First-principles data

w-BN [P63mc], -2.4% biaxial strain in the (0001) plane by revPBE+D3 => E_strained − E_unstrained 24.76 meV per atom, avg. in-plane stress (+ = tension) -29.33 GPa
SnHf₂Se₆ [Immm], 4 GPa by r²SCAN => density of states N(E) averaged over approximately EF ± 0.2 eV 0.380 states/eV per atom
Co₃MnLi₄O₈ [R3̄m], ε_biax = -3% in the (0001) plane by PET-OMat-S (machine-learned potential) => V/N 8.0 Å³ per atom
manganese selenide [R3̄m], ε_biax = +2% in the (0001) plane by WC (remark: doubtful: it includes the strain energy of another functional's geometry) => E_strained − E_unstrained 14.28 meV per atom
ScSbSeTe₂, sheet by PBEsol => computed band gap Eg 0.99 eV
Ge2N2O [Cmc21], +1% biaxial strain in the (001) plane by MS2 (remark: doubtful) => hole effective mass (harmonic mean over directions) 1.481 mₑ
VMoS₄ [P6̄m2] by PBE+D3(BJ) => V/N 16.9 Å³ per atom
ordered Ga₂.₅Al₂.₅C₃As [P3m1], ε_biax = +1% in the (0001) plane by PBEsol => unit-cell edge length a 3.523 Å, cell parameter along the c axis 24.06 Å, D_calc 4.530 g/cm³, ⟨dNN⟩ 2.084 Å, minimum distance from Ga to its nearest neighbors 1.986 Å, longest center-to-vertex distance in the Ga coordination polyhedron 2.402 Å
ZrSSe, sheet, +0.8% in-plane biaxial strain by PBEsol => electron band mass 0.42 mₑ
Ni₅Ca [P6/mmm] by LAK (remark: doubtful: it includes the strain energy of another functional's geometry) => ΔHf -0.04 eV atom⁻¹
AlWN2 [R-3m] by PET-MAD-S 1.6 (machine-learned potential) => Hill shear modulus 238.2 GPa, VRH-averaged elastic modulus E 575.8 GPa, elastic stiffness constant C11 610.9 GPa, elastic stiffness constant C12 197.5 GPa, elastic stiffness constant C13 156.8 GPa, elastic stiffness constant C33 723.2 GPa
MoLiP₂O₈ [P2₁/c] by PBEsol (remark: doubtful: it includes the strain energy of another functional's geometry) => ΔHf -2.15 eV atom⁻¹
GaMgNi₄ [P6̄m2], 10 GPa by PBE => density of states N(E) averaged over approximately EF ± 0.2 eV 0.683 states/eV per atom
SiO2 [P6222], +1% uniaxial strain along [0001] by LDA => computed smallest valence-to-conduction band gap at the same k-point 5.635 eV; vs expt.: unstrained SiO2 (P42/mnm): optical gap 8.75 eV (single crystal, 290 K, optical absorption threshold)
Al₄La [I4/mmm] by PBE => V/N 21.3 Å³ per atom
Ta₂LiO₅ [Pnma] by r²SCAN (remark: doubtful: a missing or small moment may come from starting with too little spin, or none) => density of states N(E) averaged over approximately EF ± 0.4 eV 0.302 states/eV per atom
Co₂CCl₂ [P3̄m1] by LDA => net spin moment 0.27 Bohr magnetons per atom
ordered CdS₀.₅Te₀.₂₅Se₀.₂₅ [P1] by Stillinger-Weber (force field) => transverse elastic wave velocity in the polycrystal 2.400 km s⁻¹, Debye temperature ΘD from the average sound velocity 262.6 K
ordered W₀.₅Mo₀.₅SSe [P6̄m2] by GFN1-xTB (tight binding) (remark: doubtful: it relaxed to a cell whose proportions differ from the given one's by over 8%) => bulk elastic modulus 56 GPa
potassium trisulfide [Cmc2₁] by PBEsol => hole effective mass (harmonic mean over directions) 2.137 mₑ
SnSi₃CGe₃ [Cm], ε_biax = +1.5% in the (001) plane by PBEsol => longest center-to-vertex distance in the Si coordination polyhedron 2.401 Å, strain perpendicular to the (001) plane -1.000 %
RuSi₂ [Fm3̄m] by PBE => V/N 15.3 Å³ per atom
VTi₃C₂N₂ [Cm], ε_biax = -3.6% in the (001) plane by GFN1-xTB (tight binding) => E_strained − E_unstrained 33.47 meV per atom, avg. in-plane stress (+ = tension) -17.70 GPa
NiWTi₂Si₄ [Pm] by MACE-MPA-0 (machine-learned potential) => ΔHf -0.46 eV atom⁻¹
RbFeInF6 [Imma] by PBE+U => ΔHf -2.83 eV atom⁻¹
WTiS₃Se [P3m1] by LDA (VWN) (remark: doubtful) => density of states N(E) averaged over approximately EF ± 0.2 eV 0.216 states/eV per atom
AlOsBa₂O₆ [Fm3̄m] by LAK (remark: not the ground state; doubtful: a missing or small moment may come from starting with too little spin, or none) => ΔHf -2.49 eV atom⁻¹
SnSi₅Ge₆ [Pmm2] by revPBE => computed smallest valence-to-conduction band gap at the same k-point 0.290 eV
TlI-type tin monosulfide, uniaxial strain ∥ [001]: -2.4% by mBJ => electron band mass 0.23 mₑ; vs expt.: unstrained SnS (orthorhombic, Pnma): electron mass 0.45 m_e (density-of-states)
MoWO6 [P4/mmm], +1% biaxial strain in the (001) plane by HSE06@PBE => computed band gap Eg 1.73 eV
PdLi₂H₄ [I4/mmm], ε_biax = -1.5% in the (001) plane by PBE (remark: without LO-TO splitting) => highest-frequency Γ mode without LO–TO splitting 1898 cm-1
ordered In₀.₅Al₀.₅As₀.₈₇₅Sb₀.₁₂₅ [Pm], ε_biax = -1% in the (001) plane by PBE => longest center-to-vertex distance in the In coordination polyhedron 2.805 Å, strain perpendicular to the (001) plane 0.989 %